crystal	space group	experiment	theory	volume [Å³/atom]
Pt₃SrP	P4/nmm	-	r²SCAN	18
SnNi₂Ce₂	Immm	-	PBE	21
Zn₄Cu₂IrOs	Amm2	-	r²SCAN	13
GaFe₃N₄	I4̄2m	-	r²SCAN	11
Hg2S	P3121	-	HSE06+D3	24
Ni₂(OH)₄·H₂O	P1	-	r2SCAN+rVV10	9
TcBe2	P63/mmc	-	PBE	10
Cs2MgHgF6	P63/mmc	-	HSEsol	17
Be₂AcF₇	Cm	-	r2SCAN+rVV10	12
zinc aluminum selenide	Amm2	ZnAl2Se4 (I-4): volume 23.58 Å³/atom (diffraction)	HSEsol	24
Ba₂O	Ibam	-	PBE	49
ZnMn₃C	Pm3̄m	-	r²SCAN	13
PdGd₂Se₄	I4̄2d	-	r²SCAN	28
RbMn2O3(OH)	P-1	-	r2SCAN+U+rVV10	12
RuNiNaO₄	P2/c	-	r2SCAN+U	12
Sn₄Cs₂Se₉	P1	-	r2SCAN+rVV10	33
Be₃Ir₂	P3̄m1	-	r²SCAN	12
Ta₄GeTe₂	I4/mmm	-	PBE	21
MnK₂OF₄	P4/mmm	-	r2SCAN+U	16
Mn₇O₈	Fm3̄m	-	r²SCAN	11
C15 HfFe2	Fd-3m	-	PBE	14
InBiBa₂O₆	Fm3̄m	-	r²SCAN	15
NbAg₂RbS₄	C2/m	-	r2SCAN+rVV10	26
MnRa₂Cl₆	R3̄	-	r²SCAN	28